Calculated properties

tetragonal Al2GaScP4 [P4/mmm] by revPBE => calculated energy gap 0.00 eV
β-AlAgO2, biaxially strained by +2.4% in the (010) plane, cell otherwise fixed by HSE06@PBE => calculated energy gap 2.33 eV [expt.: unstrained AlAgO2 (orthorhombic β, Pna21): band gap = 2.95 eV]
tetragonal ordered PbZr0.5Ti0.5O3 [P4/mmm], initial space group Cmmm by AM05 => calculated energy gap 2.23 eV
monoclinic SnZrO4 [C2] by GGA-PBEsol => calculated energy gap 2.66 eV
trigonal Pb3O2S [P-3m1] by HSEsol => calculated energy gap 0.00 eV
trigonal LuLaO3 [P3m1] by WC => calculated energy gap 3.68 eV [expt.: LuLaO3 (Pnma): optical gap = 5.6 eV (at an unstated temperature, on a single crystal)]
orthorhombic ordered Sr0.5Ca0.5RuO3 [Imm2], +2% axial strain in the [100] direction by AM05 => calculated energy gap 0.00 eV
orthorhombic PdCdO2 [Pmna] by HSE06@PBE => calculated energy gap 2.29 eV
hexagonal MoP [P63/mmc], -3% axial strain in the [1-100] direction by GGA-PBEsol => calculated energy gap 0.00 eV [expt.: unstrained MoP (P-6m2): band gap = 0 eV (a metal, no gap)]
tetragonal MgTe3 [P-421m], under biaxial strain of -1% in the (001) plane by mBJ => calculated energy gap 0.97 eV
hexagonal Co2Cu [P-6m2] by r²SCAN => calculated energy gap 0.00 eV
monoclinic Ga5InP3As3 [Cm], under biaxial strain of -1.5% in the (001) plane by HSE06@PBE => calculated energy gap 1.50 eV
tetragonal PbBr2 [P42/mnm] by AM05 => calculated energy gap 2.56 eV [expt.: PbBr2 (Pnma): band gap = 4.1 eV (8 K, two-photon excitation spectroscopy)]
trigonal ordered ZnS0.625Se0.375 [P3m1], under biaxial strain of +1% in the (0001) plane by HSE06@PBE => calculated energy gap 2.50 eV
rhombohedral BiNbLi2O6 [R-3], under biaxial strain of -3% in the (11-20) plane by HSE06@PBE => calculated energy gap 3.20 eV
trigonal NbTiHfN3 [P-3m1], -3% axial strain in the [0001] direction by r²SCAN => calculated energy gap 0.00 eV
InAlN2 [P3m1], at 20 GPa by HSE06@PBE => calculated energy gap 2.38 eV [expt.: Al0.5In0.5N (alloy, wurtzite, P63mc): optical gap = 2.56 eV (film, sputtered on sapphire, degenerate n-type 10^20-10^21 cm-3, Burstein-Moss shifted)]
NaSbO3 [Pm-3m] by vdW-DF2 => calculated energy gap 0.00 eV [expt.: NaSbO3 (ilmenite, R-3): band gap = 3.6 eV]
GeSb2Se4 [R-3m], -0.75% biaxial strain in the (0001) plane by GGA-PBE => calculated energy gap 0.00 eV
orthorhombic AlB3N4 [Imm2], pressure: 4 GPa by r²SCAN => calculated energy gap 2.54 eV
orthorhombic Ni2CoSi6 [Immm], under biaxial strain of -1% in the (001) plane by LDA => calculated energy gap 0.00 eV
hexagonal HfWC2 [P-6m2] by GGA-PBE => calculated energy gap 0.00 eV
trigonal GaScCu2O4 [P-3m1] by GW (G₀W₀@PBE) => calculated energy gap 2.00 eV
trigonal TaZrCN [P3m1], under biaxial strain of -0.5% in the (0001) plane by r2SCAN+rVV10 => calculated energy gap 0.00 eV